compound; symmetry; case; method; result; measured
tetragonal W-Ir-Cu compound WIr2Cu; P4/mmm; -; PBEsol; "elastic stiffness constant C13 231.2 GPa; elastic stiffness constant C33 366.8 GPa; elastic stiffness constant C44 178.1 GPa; orientationally averaged unscreened plasma frequency 7.314 eV; Drude ħω_p (ab-plane component) 7.848 eV; intraband plasma frequency ω_p (E ∥ c) 6.109 eV"; -
rhombohedral CaCS3; R-3c; -; PBEsol; "elastic stiffness constant C13 33.25 GPa; elastic stiffness constant C33 36.03 GPa; elastic stiffness constant C44 15.74 GPa; isotropic Poisson ratio (VRH) 0.362; longitudinal sound velocity v_l (polycrystalline) 4.976 km/s; isotropic aggregate V_S 2.315 km/s"; -
tetragonal rubidium lithium selenide (RbLiSe); P4/nmm; -; PBEsol; "elastic stiffness constant C13 15.76 GPa; elastic stiffness constant C33 35.49 GPa; elastic stiffness constant C44 11.42 GPa; isotropic Poisson ratio (VRH) 0.249; longitudinal sound velocity v_l (polycrystalline) 3.419 km/s; isotropic aggregate V_S 1.978 km/s"; -
hexagonal hafnium niobium nitride (HfNbN2); P-6m2; -; PBEsol; "elastic stiffness constant C13 161.6 GPa; elastic stiffness constant C33 605.4 GPa; elastic stiffness constant C44 149.6 GPa; orientationally averaged unscreened plasma frequency 4.396 eV; Drude ħω_p (ab-plane component) 3.683 eV; intraband plasma frequency ω_p (E ∥ c) 5.553 eV"; -
MgZnSe2; P3m1; -; revPBE; "elastic stiffness constant C13 29.31 GPa; elastic stiffness constant C33 78.88 GPa; elastic stiffness constant C44 16.06 GPa; isotropic Poisson ratio (VRH) 0.323; longitudinal sound velocity v_l (polycrystalline) 4.253 km/s; isotropic aggregate V_S 2.173 km/s"; -
trigonal Pb3STe2; P-3m1; -; PBEsol; "elastic stiffness constant C13 38.21 GPa; elastic stiffness constant C33 68.45 GPa; elastic stiffness constant C44 46.43 GPa; isotropic Poisson ratio (VRH) 0.260; longitudinal sound velocity v_l (polycrystalline) 3.248 km/s; isotropic aggregate V_S 1.850 km/s"; -
trigonal Ru-Ir-Pt-Cu compound RuIrPtCu; P3m1; -; PBEsol; "elastic stiffness constant C13 176.5 GPa; elastic stiffness constant C33 421.8 GPa; elastic stiffness constant C44 67.52 GPa; orientationally averaged unscreened plasma frequency 6.268 eV; Drude ħω_p (ab-plane component) 6.929 eV; intraband plasma frequency ω_p (E ∥ c) 4.673 eV"; -
rhombohedral zirconium molybdenum silicide (ZrMoSi2); R-3m; lattice fixed to that of ZrTaSi2; PBEsol; "elastic stiffness constant C13 108.5 GPa; elastic stiffness constant C33 152.2 GPa; elastic stiffness constant C44 88.50 GPa; orientationally averaged unscreened plasma frequency 3.597 eV; Drude ħω_p (ab-plane component) 4.075 eV; intraband plasma frequency ω_p (E ∥ c) 2.367 eV"; -
hcp Cd; P63/mmc; -; PBEsol; "elastic stiffness constant C13 36.41 GPa; elastic stiffness constant C33 48.77 GPa; elastic stiffness constant C44 12.07 GPa; isotropic Poisson ratio (VRH) 0.333; longitudinal sound velocity v_l (polycrystalline) 3.060 km/s; isotropic aggregate V_S 1.532 km/s"; C13 40.3 GPa (hcp (Mg type), single crystal), C33 50.85 GPa (single crystal, 300 K), C44 20.1 GPa (hcp, 293 K), Poisson's ratio 0.3 (293 K, isotropic solid), longitudinal speed of sound 2.78 km/s (plate (bulk) velocity), transverse speed of sound 1.5 km/s (293 K, isotropic solid)
γ-MoC; P-6m2; pressure: 5 GPa; PBEsol; "elastic stiffness constant C13 195.5 GPa; elastic stiffness constant C33 932.6 GPa; elastic stiffness constant C44 286.7 GPa; isotropic Poisson ratio (VRH) 0.225; longitudinal sound velocity v_l (polycrystalline) 9.153 km/s; isotropic aggregate V_S 5.453 km/s"; MoC (hexagonal) at ambient pressure: Poisson's ratio 0.204
TaNbC2; P-3m1; -; PBEsol; "elastic stiffness constant C13 192.9 GPa; elastic stiffness constant C33 654.4 GPa; elastic stiffness constant C44 140.2 GPa; orientationally averaged unscreened plasma frequency 4.731 eV; Drude ħω_p (ab-plane component) 4.349 eV; intraband plasma frequency ω_p (E ∥ c) 5.414 eV"; -
wurtzite ZnTe; P63mc; pressure: 3 GPa; PBEsol; "elastic stiffness constant C13 39.80 GPa; elastic stiffness constant C33 115.7 GPa; elastic stiffness constant C44 19.14 GPa; isotropic Poisson ratio (VRH) 0.335; longitudinal sound velocity v_l (polycrystalline) 3.962 km/s; isotropic aggregate V_S 1.975 km/s"; ZnTe (F-43m) at ambient pressure: Poisson's ratio 0.31, longitudinal speed of sound 3.8 km/s (298 K)